Calculated properties

Task: estimate the r2SCAN meta-GGA result for ScTiPd in P-62m.
Answer: crystallographic density Dx 5.911 g/cm^3, average nearest-neighbor distance 2.610 Å, lattice parameter along the a axis 6.564 Å, c-axis length 4.500 Å and mean first-shell distance ⟨R⟩ for the Pd site 2.665 Å

Q: What does r2SCAN meta-GGA give for Ga in R-3m, no. 166?
A: The crystallographic density Dx is 6.494 g/cm^3, the average nearest-neighbor distance is 2.923 Å, the lattice parameter along the a axis is 2.939 Å, the c-axis length is 21.46 Å and the avg. NN distance at the Ga site (12 neighbors) is 2.932 Å.
Experimentally, Ga (α, Cmce) has a density of 5.9 g/cm³.

Q: What does HSE06 hybrid DFT give for the magnesium cadmium selenide MgCd3Se4 in P-4m2, no. 115?
A: The crystallographic density Dx is 4.957 g/cm^3, the average nearest-neighbor distance is 2.631 Å, the lattice parameter along the a axis is 4.318 Å, the c-axis length is 12.17 Å and the avg. NN distance at the Se site (4 neighbors) is 2.642 Å.

Task: estimate the r2SCAN meta-GGA result for intermetallic RuGa2 in P4/mmm, no. 123.
Answer: crystallographic density Dx 7.962 g/cm^3, average nearest-neighbor distance 2.536 Å, lattice parameter along the a axis 4.198 Å, c-axis length 2.847 Å and avg. NN distance at the Ga site (15 neighbors) 3.218 Å

Q: What does DFT (PBEsol) give for the sodium nickel oxide Na2NiO3 in C2/m, no. 12?
A: The crystallographic density Dx is 4.194 g/cm^3, the average nearest-neighbor distance is 2.016 Å, the lattice parameter along the a axis is 5.146 Å, the lattice constant b is 8.925 Å, the c-axis length is 5.555 Å and the lattice parameter β (conventional cell) is 108.6 deg.

Q: What does r2SCAN+D3(BJ) give for Sn2NbSe5S in Cm, no. 8?
A: The crystallographic density Dx is 5.562 g/cm^3, the average nearest-neighbor distance is 2.608 Å, the lattice parameter along the a axis is 13.87 Å, the lattice constant b is 3.695 Å, the c-axis length is 9.076 Å and the lattice parameter β (conventional cell) is 103.6 deg.

Q: What does r2SCAN+D3(BJ) give for Cu3NO4 in P-3m1, no. 164?
A: The crystallographic density Dx is 5.665 g/cm^3, the average nearest-neighbor distance is 1.616 Å, the lattice parameter along the a axis is 5.987 Å, the c-axis length is 5.074 Å and the avg. NN distance at the N site (4 neighbors) is 1.390 Å.

Q: What does r2SCAN meta-GGA give for the zirconium platinum nickel silicide Zr2PtNiSi4 in Cmc2_1, no. 36 (ordering with Cmc21 symmetry, 50% of pairs unlike)?
A: The crystallographic density Dx is 7.217 g/cm^3, the average nearest-neighbor distance is 2.484 Å, the lattice parameter along the a axis is 6.051 Å, the lattice constant b is 13.78 Å and the c-axis length is 6.057 Å.

Task: estimate the r2SCAN meta-GGA result for NiPtAgCuRu4 in Pmm2, no. 25.
Answer: crystallographic density Dx 12.62 g/cm^3, average nearest-neighbor distance 2.644 Å, lattice parameter along the a axis 3.758 Å, lattice constant b 3.803 Å, c-axis length 7.638 Å and avg. NN distance at the Ru site (12 neighbors) 2.690 Å

Task: estimate the r2SCAN+D3(BJ) result for Ca6SO2F6 in P-31m, no. 162.
Answer: crystallographic density Dx 3.158 g/cm^3, average nearest-neighbor distance 2.289 Å, lattice parameter along the a axis 6.434 Å, c-axis length 6.139 Å and avg. NN distance at the F site (3 neighbors) 2.312 Å

Q: What does HSE06 hybrid DFT give for LiAgAlInS4 in I-4?
A: The crystallographic density Dx is 3.614 g/cm^3, the average nearest-neighbor distance is 2.349 Å, the lattice parameter along the a axis is 5.731 Å, the c-axis length is 10.77 Å and the avg. NN distance at the In site (4 neighbors) is 2.472 Å.

Task: estimate the DFT (PBEsol) result for Sn3AsO4F3 in R3, no. 146.
Answer: crystallographic density Dx 4.683 g/cm^3, average nearest-neighbor distance 1.926 Å, lattice parameter along the a axis 12.01 Å, c-axis length 4.701 Å and avg. NN distance at the Sn site (3 neighbors) 2.172 Å

Q: What does r2SCAN meta-GGA give for Sb2B3N5 in I-4m2, no. 119?
A: The crystallographic density Dx is 6.162 g/cm^3, the average nearest-neighbor distance is 1.793 Å, the lattice parameter along the a axis is 2.794 Å, the c-axis length is 23.89 Å and the avg. NN distance at the Sb site (4 neighbors) is 2.211 Å.

Q: What does r2SCAN meta-GGA give for CuGeP2 in Pmm2, no. 25?
A: The crystallographic density Dx is 4.456 g/cm^3 and the average nearest-neighbor distance is 2.278 Å.

Task: estimate the HSE06 hybrid DFT result for LaTlSeTe in P-6m2, no. 187.
Answer: crystallographic density Dx 6.479 g/cm^3, average nearest-neighbor distance 3.186 Å, lattice parameter along the a axis 4.511 Å, c-axis length 15.99 Å and avg. NN distance at the La site (6 neighbors) 3.125 Å

Task: estimate the DFT (PBEsol) result for K5CuO2Te in P4/mmm, no. 123.
Answer: crystallographic density Dx 2.739 g/cm^3, average nearest-neighbor distance 2.482 Å, lattice parameter along the a axis 5.345 Å, c-axis length 8.886 Å and avg. NN distance at the K site (2 neighbors) 2.681 Å

Q: What does HSE06 hybrid DFT give for Rb2CdSi in Cmcm?
A: The crystallographic density Dx is 3.437 g/cm^3, the average nearest-neighbor distance is 3.155 Å, the lattice parameter along the a axis is 11.06 Å, the lattice constant b is 8.297 Å, the c-axis length is 6.559 Å and the avg. NN distance at the Si site (2 neighbors) is 2.564 Å.

Q: What does DFT (PBEsol) give for the niobium vanadium chromium nitride Nb2VCr2N5 in R3m, no. 160?
A: The crystallographic density Dx is 7.320 g/cm^3, the average nearest-neighbor distance is 2.050 Å, the lattice parameter along the a axis is 3.019 Å, the c-axis length is 35.43 Å and the avg. NN distance at the Nb site (6 neighbors) is 2.168 Å.

Task: estimate the r2SCAN meta-GGA result for the strontium copper fluoride SrCu2F6 in C2/m, no. 12.
Answer: crystallographic density Dx 4.175 g/cm^3, average nearest-neighbor distance 1.950 Å, lattice parameter along the a axis 10.63 Å, lattice constant b 3.875 Å, c-axis length 7.515 Å and lattice parameter β (conventional cell) 122.3 deg

Task: estimate the HSE06 hybrid DFT result for PVO4 in Cmcm, no. 63.
Answer: crystallographic density Dx 4.013 g/cm^3, average nearest-neighbor distance 1.700 Å, lattice parameter along the a axis 5.228 Å, lattice constant b 8.654 Å, c-axis length 5.339 Å and avg. NN distance at the P site (6 neighbors) 1.721 Å
In experiments on it, a = 5.232, b = 7.774, c = 6.285 Å (diffraction, on the paper's own axes).

Q: What does HSE06+D3 give for the bismuth oxide Bi2O3 in R3m, no. 160?
A: The crystallographic density Dx is 8.199 g/cm^3, the average nearest-neighbor distance is 2.139 Å, the lattice parameter along the a axis is 6.562 Å, the c-axis length is 7.591 Å and the avg. NN distance at the Bi site (3 neighbors) is 2.215 Å.
In the lab, Bi2O3 (α (bismite), P21/c) shows a density of 9.371 g/cm³ (298 K, X-ray density).

Q: What does r2SCAN meta-GGA give for intermetallic CuCo7 in P-6m2, no. 187?
A: The crystallographic density Dx is 9.187 g/cm^3, the average nearest-neighbor distance is 2.466 Å, the lattice parameter along the a axis is 4.973 Å, the c-axis length is 4.018 Å and the avg. NN distance at the Cu site (12 neighbors) is 2.481 Å.

Task: estimate the r2SCAN meta-GGA result for intermetallic Nb2Mo5 in C2/m, no. 12.
Answer: crystallographic density Dx 9.723 g/cm^3, average nearest-neighbor distance 2.737 Å, lattice parameter along the a axis 10.12 Å, lattice constant b 3.186 Å, c-axis length 7.125 Å and lattice parameter β (conventional cell) 98.14 deg

Q: What does r2SCAN meta-GGA give for RbCoC4O4 in I-4, no. 82?
A: The crystallographic density Dx is 2.456 g/cm^3, the average nearest-neighbor distance is 1.403 Å, the lattice parameter along the a axis is 8.237 Å, the c-axis length is 5.110 Å and the avg. NN distance at the Rb site (4 neighbors) is 2.933 Å.

Q: What does r2SCAN meta-GGA give for the calcium indium fluoride CaInF6 in Fm-3m, no. 225 (+3% biaxial strain parallel to (001))?
A: The crystallographic density Dx is 2.627 g/cm^3, the average nearest-neighbor distance is 2.108 Å, the shortest bond length from Ca to its first coordination sphere is 2.229 Å, the first-shell Ca bond distance (max.) is 2.338 Å and the (001) out-of-plane strain is -0.737 %.

Task: estimate the r2SCAN+D3(BJ) result for C5H3Cl2HgI2Bi in C2/c.
Answer: crystallographic density Dx 4.295 g/cm^3, average nearest-neighbor distance 1.629 Å, lattice parameter along the a axis 31.81 Å, lattice constant b 4.294 Å, c-axis length 20.35 Å and lattice parameter β (conventional cell) 117.5 deg

Task: estimate the r2SCAN meta-GGA result for intermetallic Ni5RuAl6 in Cmmm, no. 65.
Answer: crystallographic density Dx 6.404 g/cm^3, average nearest-neighbor distance 2.473 Å, lattice parameter along the a axis 4.090 Å, lattice constant b 12.29 Å, c-axis length 5.741 Å and avg. NN distance at the Ni site (8 neighbors) 2.495 Å

Task: estimate the HSE06 hybrid DFT result for Cs2ScI5 in P4/mmm.
Answer: crystallographic density Dx 3.791 g/cm^3, average nearest-neighbor distance 3.196 Å, lattice parameter along the a axis 8.464 Å, c-axis length 5.780 Å and mean first-shell distance ⟨R⟩ for the I site 2.877 Å

Task: estimate the rev-vdW-DF2 result for the niobium molybdenum platinum telluride NbMo2PtTe8 in P2/m, no. 10.
Answer: crystallographic density Dx 7.893 g/cm^3, average nearest-neighbor distance 2.749 Å, lattice parameter along the a axis 6.326 Å, lattice constant b 3.653 Å, c-axis length 13.66 Å and lattice parameter β (conventional cell) 90.16 deg

Q: What does DFT (PBEsol) give for intermetallic CaLaAg in I4mm, no. 107?
A: The crystallographic density Dx is 5.328 g/cm^3, the average nearest-neighbor distance is 3.163 Å, the lattice parameter along the a axis is 3.656 Å, the c-axis length is 13.38 Å and the avg. NN distance at the Ag site (8 neighbors) is 3.172 Å.

Task: estimate the r2SCAN meta-GGA result for intermetallic Nb6AgAu3 in Amm2, no. 38.
Answer: crystallographic density Dx 11.80 g/cm^3, average nearest-neighbor distance 2.831 Å, lattice parameter along the a axis 4.792 Å, lattice constant b 4.793 Å, c-axis length 15.39 Å and avg. NN distance at the Au site (14 neighbors) 3.037 Å

Task: estimate the DFT (PBEsol) result for intermetallic MoAg2Co in Cmcm, no. 63.
Answer: crystallographic density Dx 10.40 g/cm^3, average nearest-neighbor distance 2.509 Å, lattice parameter along the a axis 5.135 Å, lattice constant b 10.70 Å, c-axis length 4.310 Å and avg. NN distance at the Ag site (12 neighbors) 2.802 Å